When MgGeN2 (space group R3m) (+0.5% uniaxial strain along [0001]) is calculated with hybrid DFT (HSE06), the computed E_gap is 1.51 eV. When MgGeN2 (Pna21) is measured, the band gap is 4.28 eV (film, optical transmittance).
When Nb2Ru (space group P-3m1) (external pressure of 6 GPa) is calculated with hybrid DFT (HSE06), the computed E_gap is 0.00 eV.
We ran r2SCAN+SOC on Y2In (space group P63/mmc) (+1.2% uniaxial strain along [1-100]) and found that its computed E_gap is 0.00 eV.
We ran DFT-PBEsol on AgPbBr2Cl (space group Pm) and found that its computed E_gap is 2.55 eV.
When SnGe2Se6 (space group C2/c) is calculated with GW (G0W0@r2SCAN), the computed E_gap is 2.34 eV.
We ran HISS+SOC on CdPb2Zn2Se5 (space group R3m) and found that its computed E_gap is 1.35 eV.
When Sc3ZnAl2 (space group P4/mmm) ((110) in-plane biaxial strain of +3%) is calculated with rSCAN, the computed E_gap is 0.00 eV.
When In3SbTe2 (space group Immm) (external pressure of 1 GPa) is calculated with r2SCAN+SOC, the computed E_gap is 0.00 eV.
When La6BiSe12 (space group R-3) is calculated with AM05, the computed E_gap is 0.00 eV.
We ran hybrid DFT (HSE06) on Mg4IrNiIn2 (space group P-6m2) and found that its computed E_gap is 0.00 eV.
We ran B3PW91 on MgPbCdZnTe4 (space group P2/m) (in the unit cell of MgPbCdSnTe4) and found that its computed E_gap is 0.88 eV.
We ran r2SCAN+D3(BJ) on ordered W0.5Mo0.5Se2 (space group Cm) (external pressure of 4 GPa) and found that its computed E_gap is 0.84 eV. Measurements on W0.5Mo0.5Se2 (monolayer, P63/mmc) find an optical gap of 1.65 eV (monolayer, 12 K, photoluminescence).
When YNbAl4 (space group F-43m) is calculated with DFT-PBEsol, the computed E_gap is 0.00 eV.
We ran GW (G0W0@PBE) on CsHO (space group Cmc21) (+3% biaxial strain in the (001) plane) and found that its computed E_gap is 5.77 eV.
When CaYAsS (space group R3m) is calculated with DFT (r2SCAN), the computed E_gap is 0.70 eV.
We ran DFT-PBEsol on RbKAu2SeS (space group Amm2) ((001) in-plane biaxial strain of +1%) and found that its computed E_gap is 1.78 eV.
When Al2IBr (space group C2/m) is calculated with HISS+SOC, the computed E_gap is 1.35 eV.
We ran PBEsol+U on LaMnBiO6 (space group P312) (remark: not the ground state) and found that its computed E_gap is 1.72 eV.
When cubic ZrO2 is calculated with hybrid DFT (HSE06), the computed E_gap is 5.02 eV. As measured, it has a band gap of 5.8 eV (cubic fluorite, indirect).
We ran B3PW91 on LiBaGaSb2 (space group I-4m2) and found that its computed E_gap is 0.52 eV.
We ran hybrid DFT (HSE06) on Nb10SnPb (space group C2/m) and found that its computed E_gap is 0.00 eV.
We ran SG4 on PdPtF6 (space group R-3) and found that its computed E_gap is 0.00 eV.
We ran HSE12 on ZrRh2Li (space group P4/mmm) and found that its computed E_gap is 0.00 eV.
We ran hybrid DFT (HSE06) on SrCaTi2F10 (space group C2) and found that its computed E_gap is 3.26 eV.
When K2BaSnI6 (space group R3) (+1.6% [11-20] uniaxial strain, lateral dimensions fixed) is calculated with hybrid DFT (HSE06), the computed E_gap is 3.62 eV.
When GeSi5 (space group P3m1) is calculated with hybrid DFT (HSE06), the computed E_gap is 1.12 eV.
We ran TPSS on TaNbV (space group Imma) and found that its computed E_gap is 0.00 eV.
We ran hybrid DFT (HSE06) on AgZnAsO4 (space group I-4) (+1.5% biaxial strain in the (001) plane) and found that its computed E_gap is 2.84 eV.
We ran DFT (LDA) on GaSCl (space group R3m) and found that its computed E_gap is 2.33 eV.
When Zr4IrCu (space group Cmmm) is calculated with DFT-PBEsol, the computed E_gap is 0.00 eV.
We ran WC on MgTi2O5 (space group Pmmn) and found that its computed E_gap is 2.99 eV. As measured, MgTi2O5 (alloy, Cmcm) has a band gap of 3.4 eV.
We ran hybrid DFT (HSE06) on K2CaCl4 (space group C2/m) (+1% biaxial strain in the (010) plane) and found that its computed E_gap is 6.44 eV.